Calculated properties

* Hg5SSeTe3 (space group R3m), +1% uniaxial strain along [0001]: HSE12 calculated band gap 0.00 eV
* BiInO2 (space group P6_3/mmc), -3.6% biaxial strain in the (11-20) plane: BEEF-vdW calculated band gap 0.00 eV
* CdCu2SSiTe3 (space group Cm): DD-RSH-CAM calculated band gap 1.55 eV
* GaLa5 (space group Cmmm): r2SCAN calculated band gap 0.00 eV
* BiO3Sc (space group Cc): HSE06 calculated band gap 3.76 eV
* cinnabar (mercury sulfide) (space group P3_221): HSE06 calculated band gap 2.49 eV [lab value: band gap = 2.0 eV]
* Cd2MgO7Zn4 (space group Cm), -0.5% biaxial strain in the (001) plane: TASK calculated band gap 2.03 eV
* Al2BN3 (space group Cmc2_1): r2SCAN-L calculated band gap 5.08 eV
* AlAs4B3 (space group R3m), at 5 GPa: AM05 calculated band gap 0.00 eV
* InMgS4Sc (space group Imma): HSE06 calculated band gap 1.70 eV
* AgAlMg2Te4 (space group I-42m): r2SCANh calculated band gap 2.80 eV
* HfPdCu (space group P4/nmm): TM calculated band gap 0.00 eV
* orthorhombic perovskite bismuth indate (space group Pna2_1): DD-r2SCANH calculated band gap 4.73 eV
* ordered CdSe0.5Te0.5 (space group R3m): mBEEF calculated band gap 0.79 eV
* AlY2 (space group I4/mcm), on the lattice of Y2Ga: PBEsol calculated band gap 0.00 eV
* AsCsGaH (space group P3m1): evGW0@r2SCAN calculated band gap 2.00 eV